{"compound": "orthorhombic ordered Si₀.₅Ge₀.₅", "space_group": "Pmna", "observed": "Si0.5Ge0.5 (diamond-type random alloy, Fd-3m): highest zone-centre phonon = 490 cm⁻¹ (film, 300 K, Raman scattering)", "method": "r2SCAN", "remark": "without LO-TO splitting", "top zone-centre optical mode [1/cm]": 497}